Calculated properties

## CdO (P6_3/mmc)
r2SCAN results
static dielectric constant: 13.2
expt.: CdO (Fm-3m): static permittivity = 21.9

## MgZrNi2Sb2 (I-42d)
r2SCAN results
static dielectric constant: 23.6

## KLiHfCl6 (P-31c)
r²SCAN+rVV10 results
remark: without LO-TO splitting
highest zone-center phonon: 352 cm-1

## TiVO4 (C2/m)
r²SCAN+U results
magnetic moment: 0.17 μB/atom

## NH4In(C2O4)2·2H2O (P6_222)
r²SCAN+rVV10 and r²SCAN results
elastic constant (C11): 60.0 GPa
elastic constant (C12): 37.0 GPa
elastic constant (C13): 40.7 GPa
elastic constant (C33): 53.4 GPa
elastic constant (C44): 10.6 GPa

## mullite-type PbAlO(BO3), holes
r²SCAN with spin–orbit coupling results
Seebeck coefficient at 600 K (doping 1e+18 per cm³): 625 μV/K
Seebeck coefficient at 600 K (doping 1e+19 per cm³): 427 μV/K
Seebeck coefficient at 600 K (doping 1e+20 per cm³): 234 μV/K
Seebeck coefficient at 600 K (doping 1e+21 per cm³): 80 μV/K

## Gd2Ti4O11 (C2/c), at 600 K
r2SCAN results
median free path (heat carriers): 12 nm
median speed (heat carriers): 3.0 km/s
median lifetime (heat carriers): 4.0 ps

## Ba(ClO4)2·3H2O (P6_3/m), electrons in the conduction band
HSE06 with spin–orbit coupling results
highest power factor over relaxation time (300 K): 3.0 ×10¹⁰ W/(m K² s)
highest power factor over relaxation time (600 K): 8.2 ×10¹⁰ W/(m K² s)
highest power factor over relaxation time (900 K): 15 ×10¹⁰ W/(m K² s)